Calculated properties

two-layer pseudowollastonite (CaSiO3) | r²SCAN (remark: without LO-TO splitting) | highest zone-center phonon frequency 1171 cm-1
scheelite-type MoCaO4 (I4_1/a) | r²SCAN (remark: without LO-TO splitting) | highest zone-center phonon frequency 895 cm-1; vs experiment: highest zone-centre phonon 879 cm⁻¹ (spontaneous Raman)
Sr7Cu16FeO24 (strontium copper iron oxide) (Cm) | r2SCAN+U (remark: without LO-TO splitting) | highest zone-center phonon frequency 631 cm-1
zircon-type YAsO4 (I41/amd) | HSE (remark: without LO-TO splitting) | highest zone-center phonon frequency 903 cm-1; vs experiment: highest zone-centre phonon 896 cm⁻¹ (Raman)
BaTa2O6 (barium tantalum oxide) (P-31m) | r²SCAN (remark: without LO-TO splitting) | highest zone-center phonon frequency 773 cm-1
gurimite (V2Ba3O8) | r²SCAN (remark: without LO-TO splitting) | highest zone-center phonon frequency 872 cm-1
Bi4Ta2O11 (bismuth tantalum oxide) (P-1) | HSE (remark: without LO-TO splitting) | highest zone-center phonon frequency 917 cm-1
ZrW2O8 (zirconium tungsten oxide) (P-3m1) | r2SCAN+rVV10 (remark: relaxed again to a c axis 7% shorter than its try's; without LO-TO splitting) | highest zone-center phonon frequency 1048 cm-1; vs experiment: ZrW2O8 (P213): highest zone-centre phonon 1030 cm⁻¹ (powder, 298 K, Raman)
cubic pyrochlore Y2Ge2O7 | r²SCAN (remark: without LO-TO splitting) | highest zone-center phonon frequency 753 cm-1
rock-salt BaO (Fm-3m) | HSEsol (remark: without LO-TO splitting) | highest zone-center phonon frequency 106 cm-1; vs experiment: highest zone-centre phonon 146 cm⁻¹ (infrared TO mode)
Zn2HfO4 (C2/m) | r²SCAN (remark: without LO-TO splitting) | highest zone-center phonon frequency 737 cm-1
Bi3ScO6 (bismuth scandium oxide) (R-3) | HSE (remark: without LO-TO splitting) | highest zone-center phonon frequency 648 cm-1
CaMo2O4 (calcium molybdenum oxide) (I-4m2) | r²SCAN (remark: without LO-TO splitting) | highest zone-center phonon frequency 659 cm-1
La2Bi4O9 (C2) | r²SCAN (remark: without LO-TO splitting) | highest zone-center phonon frequency 595 cm-1
BN (Fmm2) | r2SCAN+D4 (remark: without LO-TO splitting) | highest zone-center phonon frequency 1375 cm-1; vs experiment: BN (hexagonal, AA' stacking, P63/mmc): highest zone-centre phonon 1367 cm⁻¹ (infrared spectroscopy)
delafossite AgScO2 (R-3m) | HSE (remark: without LO-TO splitting) | highest zone-center phonon frequency 643 cm-1